| crystal | symmetry | case | method | result | experimental value |
|---|---|---|---|---|---|
| HfVSn2S8 | No. 156 | spin-polarized, FM | DFT (LDA) | average DOS within approximately ±0.4 eV of the Fermi level 0.276 states/eV per atom; spin polarisation near the Fermi level 73.52 %; maximum atom-resolved spin moment 1.136 Bohr magnetons | - |
| FeNi9Zn2 | No. 123 | at 7.5 GPa | PBEsol+SOC | average DOS within approximately ±0.4 eV of the Fermi level 1.053 states/eV per atom; maximum atom-resolved spin moment 2.618 Bohr magnetons; maximum absolute local orbital moment 0.049 Bohr magnetons | - |
| Hf4GaS8 | No. 216 | - | optB86b-vdW | average DOS within approximately ±0.4 eV of the Fermi level 0.403 states/eV per atom | - |
| ordered Fe3Al0.75Ga0.25 | No. 44 | spin-polarized, FM | DFT-PBEsol | average DOS within approximately ±0.4 eV of the Fermi level 0.878 states/eV per atom; spin polarisation near the Fermi level -10.57 %; maximum atom-resolved spin moment 2.149 Bohr magnetons | - |
| ordered Hf0.5Zr0.5TiPd | No. 99 | - | DFT-PBEsol | average DOS within approximately ±0.4 eV of the Fermi level 0.765 states/eV per atom; configurational energy relative to the ordered I4/mmm structure containing 100% unlike pairs -2.922 meV/atom | - |
| TiSn2NbSe8 | No. 156 | (0001) biaxial strain, ε_∥ = -3%, ε_⊥ = 0 | vdW-DF-cx | average DOS within approximately ±0.4 eV of the Fermi level 0.322 states/eV per atom | - |
| Cd6SSe4Te | P3m1 | - | DFT-r2SCAN | average DOS within approximately ±0.4 eV of the Fermi level 0.124 states/eV per atom | - |
| Y2Co2O5 | P42/m | - | LDA+U | average DOS within approximately ±0.4 eV of the Fermi level 0.242 states/eV per atom; spin polarisation near the Fermi level 51.26 %; maximum atom-resolved spin moment 1.891 Bohr magnetons | - |
| Cu4Ag3In3Sn2 | No. 160 | at the lattice parameters of Au4Ag3In3Sn2 | DFT-PBEsol | average DOS within approximately ±0.4 eV of the Fermi level 0.375 states/eV per atom | - |
| Rh2Pt4In7Sn | No. 6 | - | AM05 | average DOS within approximately ±0.4 eV of the Fermi level 0.498 states/eV per atom | - |
| AuCu2GeTe4 | No. 40 | - | DFT-PBEsol | average DOS within approximately ±0.4 eV of the Fermi level 0.407 states/eV per atom; total energy with respect to the I-42m-ordered phase 8.520 meV/atom | - |
| ReMo3S7Se | No. 156 | - | r2SCAN+D3(BJ) | average DOS within approximately ±0.4 eV of the Fermi level 0.307 states/eV per atom; spin polarisation near the Fermi level 25.02 %; arithmetic mean of the Voigt and Reuss shear moduli 30.61 GPa; isotropic Young's modulus in the Voigt–Reuss–Hill (VRH) scheme 76.59 GPa; C11 161.3 GPa; C12 69.87 GPa | - |
| Mn3STe2 | P3m1 | - | DFT-r2SCAN | average DOS within approximately ±0.4 eV of the Fermi level 0.317 states/eV per atom; spin polarisation near the Fermi level -83.62 %; maximum atom-resolved spin moment 4.490 Bohr magnetons | - |
| IrPtRh4Ni2Al8 | Imm2 | -4.5% uniaxial strain along [001], other dimensions held | DFT-r2SCAN | average DOS within approximately ±0.4 eV of the Fermi level 0.443 states/eV per atom; uniaxial tensile stress (negative in compression) -18.37 GPa | - |
| FePt | No. 51 | - | DFT (LDA) | average DOS within approximately ±0.4 eV of the Fermi level 0.924 states/eV per atom; maximum atom-resolved spin moment 2.582 Bohr magnetons | FePt (P4/mmm): ordered moment = 2.8 μB (for Fe, by neutron diffraction, on a bulk sample) |
| RuBiO3 | No. 221 | - | vdW-DF | average DOS within approximately ±0.4 eV of the Fermi level 0.832 states/eV per atom | - |